First-principles data

Calculations on CdMgTe₂ in P3m1 with DFT (LDA) (remark: doubtful) yield a static dielectric constant κ of 9.
Calculations on Cl₃Cs₂I₃Tl₂ in R3m with DFT-PBEsol yield a lattice parameter along the a axis of 8.296 Å, a unit-cell edge length c of 20.08 Å, a calculated density of 4.835 g cm⁻³, a mean NN distance of 2.988 Å, a shortest center-to-vertex distance in the I coordination polyhedron of 2.930 Å and a longest center-to-vertex distance in the I coordination polyhedron of 3.300 Å.
With DFT-PBE, we obtain for Au₂CuIn in Pmm2 (with the lattice vectors of Au₂AgIn) a mean density of states in a window of roughly ±0.2 eV centred on EF of 0.293 states/eV per atom and an average band velocity magnitude at EF of 10.42 10⁵ m/s.
With DFT-PBE, we obtain for potassium trichlorocuprate(II) in Pm3̄m a ΔEf of -1.1 eV per atom. When KCuCl3 (P21/c) is measured, the formation enthalpy is -667 kJ/mol (single crystal, 298.15 K).
Calculations on BeCd₂S₂Se in P3m1 with DFT-PBE yield a calculated density of 4.509 g cm⁻³, a mean NN distance of 2.360 Å, a lattice parameter along the a axis of 3.989 Å, a unit-cell edge length c of 10.07 Å and a ⟨dNN⟩ (Be site, 4-fold coordination) of 2.296 Å.
Calculations on HfO₈Si₂Zr in Pmmm with r2SCAN+rVV10 yield a ΔEf of -3.0 eV per atom.
With DFT-PBEsol, we obtain for CdCu₂O₄Pb in P4mm a mean density of states in a window of roughly ±0.2 eV centred on EF of 0.281 states/eV per atom.
Calculations on A-type lanthanum(III) oxide with PBE+D3(BJ) yield a computed band gap Eg of 3.8 eV. As measured, it has a band gap of 5.8 eV (hexagonal).
Calculations on TaNbP2 in Pmm2 with DFT-PBEsol (remark: doubtful) yield an average band velocity magnitude at EF of 3.520 10⁵ m/s.
With DFT (LDA), we obtain for MoSe₂Te₂Zr in Pm a ΔEf of -0.7 eV per atom.
With SevenNet-0 (machine-learned potential), we obtain for HfMg₄O₈Ti in P222₁ a Voigt–Reuss–Hill shear modulus of 63.91 GPa, a VRH-averaged elastic modulus E of 166.2 GPa, a Hill-averaged Poisson ratio of 0.301, a longitudinal wave velocity of the polycrystalline aggregate of 6.945 km/s, a vt (polycrystal) of 3.708 km/s and a Debye temperature derived from elastic moduli of 546.0 K.
With DFT-PBE, we obtain for GeSiC2 in R3m (-1% biaxial strain in the (11-20) plane) a computed direct gap Eg,dir of 2.678 eV.
With PET-OMat-S (machine-learned potential), we obtain for rock-salt gadolinium mononitride (ε_biax = -1% in the (110) plane) a strain energy Es of 3.114 meV/atom and a half-trace of the in-plane stress tensor (compression negative) of -3.237 GPa.
Calculations on Ca₂O₆SnTi in P4/mmm with DFT-PBEsol yield a c33 of 330.4 GPa and a c44 of 80.63 GPa.
With PBE+U, we obtain for F₆LiNiPb in P3̄1c a ΔEf of -2.5 eV per atom.
With DFT-PBEsol, we obtain for double perovskite Ba2ScNbO6 in Fm-3m (+1.6% biaxial strain in the (001) plane) a volume of 14 Å³/atom.
Calculations on Mg₄STe₃ in P4̄m2 (ε_biax = +1.5% in the (001) plane) with GW (G₀W₀@PBEsol) yield a computed direct gap Eg,dir of 3.235 eV.
With AM05, we obtain for Al2NP in R3m a volume of 15 Å³/atom.
With PET-OMat-S (machine-learned potential), we obtain for AlGaInN₃ in P3m1 a compression modulus of 193 GPa.
Calculations on CoFe₂Ni in P4/mmm (ε_biax = -2.25% in the (001) plane) with DFT-PBE yield a strain perpendicular to the (001) plane of 4.300 %.
Calculations on AlGa₂N₅Y₂ in R3m with SevenNet-0 (machine-learned potential) (remark: without LO-TO splitting) yield a highest Γ-point phonon frequency of 616 cm⁻¹.
Calculations on HfZr in Pm-3m with DFT-PBEsol (remark: without LO-TO splitting) yield a highest Γ-point phonon frequency of 158 cm⁻¹.
With DFT-r2SCAN, we obtain for BaO₉Sr₂Ti₃ in P3̄m1 a lowest zone-center optical phonon frequency (negative if imaginary) of -138.9 cm⁻¹.
Calculations on Mn₂PbSb in P6̄m2 (ε_biax = -1% in the (0001) plane) with DFT-PBE yield a volume of 21 Å³/atom.
With DFT-r2SCAN, we obtain for O₃PbRu in Pm3̄m (remark: doubtful) a compression modulus of 187 GPa. When O3PbRu (orthorhombic perovskite Pbnm, Pnma) is measured, the bulk modulus is 189.8 GPa (powder, 300 K, synchrotron XRD in diamond anvil cell).
Calculations on AgCuO in Cmcm with DFT-PBEsol yield an electron band mass of 5.09 m_e.
With DFT-PBEsol, we obtain for CGe₃ in P4̄m2 a lowest zone-center optical phonon frequency (negative if imaginary) of 96.87 cm⁻¹.
Calculations on high cristobalite (silicon dioxide) with r2SCAN+D3(BJ) yield a volume of 17 Å³/atom. As measured, it has a volume of 15.04 Å³/atom (diffraction).
With SevenNet-l3i5 (machine-learned potential), we obtain for Cr2MoO9 in Cmmm a lowest zone-center optical phonon frequency (negative if imaginary) of -497.6 cm⁻¹.
Calculations on MoN₂V in P4/mmm with r2SCAN+rVV10 yield an average band velocity magnitude at EF of 4.407 10⁵ m/s.
Calculations on RhRu in R3̄m ((112̄0) plane strained biaxially by -2.25%, remaining dimensions unchanged) with DFT-PBEsol yield an average band velocity magnitude at EF of 6.361 10⁵ m/s.
With PET-OMAD-S (machine-learned potential), we obtain for CHfMoN in P3m1 a compression modulus of 290 GPa.